First-principles data

| formula | space group | case | theory | remark | result | experimental value |
|---|---|---|---|---|---|---|
| ZrSn2S2Se4 | P3m1 | +1.2% uniaxial strain along [0001] | r2SCAN+D3(BJ) | - | calculated smallest direct gap 1.218 eV | - |
| Mn₄CN | Fdd2 | - | PBEsol | doubtful: it includes the strain energy of another functional's geometry | energy of formation -0.31 eV per atom | - |
| IrCu | P4mm | - | HSE12 | - | volume 13.1 Å³ per atom | - |
| potassium magnesium antimonide KMgSb | P4/nmm | - | r2SCAN | - | volume 32.0 Å³ per atom | volume = 31.65 Å³/atom (diffraction) |
| strontium titanium niobium oxide SrTiNb₂O₈ | C2/m | - | PBEsol | doubtful | hole mass (harmonic mean over directions) 1.857 m_e | - |
| Mg3V2O8 | Cmce | +3.6% uniaxial strain along [001] | PBEsol | - | static permittivity 10.0 | unstrained Mg3V2O8 (Cmce): static permittivity = 7.9 (ceramic, microwave frequency, sintered at 950 C) |
| TaSiTe | P4/nmm | - | SCAN+rVV10 | - | volume 20.8 Å³ per atom | - |
| BaCuSn | P-6m2 | on the lattice of BaAuSn | AM05 | - | density of states within about 0.2 eV of the Fermi level 0.555 states/eV per atom; mean Fermi velocity 4.275 10⁵ m/s | - |